Compound, Space group, Theory, Remark, ΔEf [eV/atom], experimental value
NiInAs, P4/nmm, SevenNet-l3i5 (machine-learned potential), -, -0.14, -
PbSn₄Se₅, R3̄m, DFT (PBEsol), -, -0.47, -
Ta₂W₂Nb, C2/m, r2SCAN+SOC, -, -0.03, -
AuIn2SnBi, P3m1, MACE-MPA-0 (machine-learned potential), -, -0.05, -
AlScZr₂, P4mm, AM05, -, -0.22, -
LiAlTe₂ (lithium aluminum ditelluride), P3̄m1, DFT (PBEsol), -, -0.63, -
Mo₆RuNi, Pm3̄, HSE06 hybrid DFT, -, 0.13, -
Mg₄ZnS₅, I4̄m2, DFT (PBEsol), -, -1.30, -
AlPS₂TeSe, P1, PET-OMAD-S (machine-learned potential), -, -0.36, -
LiNa2CuO2, I4/mmm, AM05, -, -1.17, -
TaV3C4, Pm-3m, DFT (PBEsol), -, -0.52, -
Hg₂Cd₃S₂Te₃, Imm2, PET-MAD-S 1.6 (machine-learned potential), -, -0.47, -
Ga₂AlBSb₄, I4̄2m, PET-OMAD-S (machine-learned potential), -, 0.05, -
Co₂Ni₂AsP, Imma, r2SCAN meta-GGA, -, -0.31, -
Fr4ZnAs2, R-3m, optB86b-vdW, -, -0.42, -
Nb₃Fe₃Ni₃InGa₂, Imm2, MACE-MPA-0 (machine-learned potential), -, -0.17, -
Nb₄Mo₃Ni, Pmmm, DFT-LDA, doubtful: it includes the strain energy of another functional's geometry, -0.08, -
Cu3In2, C2/m, DFT (PBEsol), -, 0.10, -
CdZnSi2Sb2P2, C2, DFT-LDA, -, -0.03, -
LaPt₂Al, R3̄m, PET-OMat-S (machine-learned potential), -, -1.13, -
BaSrPdMg, R3m, optB86b-vdW, -, -0.34, -
TiSiC2, R3m, DFT-LDA, -, -0.12, -
Zr₂Co, I4/mmm, PET-OMat-S (machine-learned potential), -, -0.19, Zr2Co (I4/mcm): formation enthalpy -79.3 kJ/mol (by direct synthesis calorimetry)
CuPbAsO4, P-1, HSE06 hybrid DFT, doubtful: it includes the strain energy of another functional's geometry, -1.16, -